First-principles data

formula, space group, system, theory, volume [Å³/atom], observed
Li6O2ClBr, #123, -1% biaxial strain in the (001) plane, MACE-MPA-0 (machine-learned potential), 12.3, -
Li3P, #191, -, PET-OMat-S (machine-learned potential), 19.7, "Li3P (P63/mmc): volume 14.63 Å³/atom (167 K, diffraction)"
ordered Ge0.25Si0.75O2, #5, -2.4% uniaxial strain along [100], PET-OMat-S+D3(BJ) (machine-learned potential), 13.7, -
SrBiNO2, #140, -, DFT-PBE, 15.6, -
Y2PN, #123, -, DFT-PBE, 19.0, -
ordered Sn0.5Ge0.5, #186, -, DFT-PBE, 30.0, -
Ni3Au3Sn2, #6, -, DFT-PBEsol, 15.5, -
Sc3P2, #83, -1% biaxial strain in the (001) plane, DFT-PBE, 19.0, -
Sn2Mo2Se7Te, Pm, -, PBE+D3(BJ), 24.5, -
KGdIr2S6, #123, -, MACE-MPA-0 (machine-learned potential), 20.5, -
Ge5HfN8, #82, -, rev-vdW-DF2, 12.3, -
Ca2HfRuO6, #12, -, DFT-PBEsol, 12.0, -
Ge5As3, #123, P4/mmm order with 58% unlike pairs, DFT-PBE, 20.1, -
V, #229, at 3 GPa, PET-MAD-S 1.6 (machine-learned potential), 13.1, V (Im-3m) at ambient pressure: volume 13.88 Å³/atom (diffraction)
PtCoGeSi, #6, -1.5% biaxial strain in the (100) plane, DFT-PBEsol, 13.5, -
cubic RbMnF3, -, -, PBE+U, 16.1, -